Calculated properties

Formula  Space group  Functional  Remark  Result  expt.
layered perovskite Sr2Nb2O7  Cmc2_1  r2SCAN+D4  -  heat of formation -3.2 eV per atom  -
chalcopyrite CuInS2  I-42d  revPBE  -  calculated VBM–CBM gap 0.0 eV  band gap = 1.53 eV (chalcopyrite, 300 K)
monoclinic Li2ZrO3  -  rVV10  -  unit-cell parameter a 5.422 angstrom; cell parameter along the b axis 9.109 angstrom; lattice constant c 5.451 angstrom; lattice parameter β 112.14 degrees  a = 5.427, b = 9.031, c = 5.423 Å (powder X-ray diffraction, on the paper's own axes)
coloradoite (HgTe)  -  revTPSS  without LO-TO splitting  maximum zone-center phonon frequency (no LO-TO splitting) 98 cm-1  HgTe (zinc blende, F-43m): highest zone-centre phonon = 116 cm⁻¹ (film, 1.5 K, resonant Raman scattering)
mullite-type Bi2Fe4O9  -  PBE+D3  D3 may have made this false; in its own antiferromagnetic order  magnetization M 0.0 Bohr magnetons per atom  -
MgTe2O5  Pbcn  DFT-PBEsol  -  unit-cell parameter a 7.287 angstrom; cell parameter along the b axis 10.667 angstrom; lattice constant c 5.948 angstrom  a = 7.239, b = 10.658, c = 5.988 Å (295 K, diffraction, on the paper's own axes)
skutterudite IrSb3  -  vdW-DF3-opt2  -  atomic volume 26 A^3/atom  volume = 24.76 Å³/atom (diffraction)
orthorhombic La4FeSb2S10  Pbcm  HSE06+D3  -  unit-cell parameter a 14.798 angstrom; cell parameter along the b axis 7.482 angstrom; lattice constant c 13.141 angstrom  a = 15.066, b = 7.59, c = 13.341 Å (293 K, diffraction, on the paper's own axes)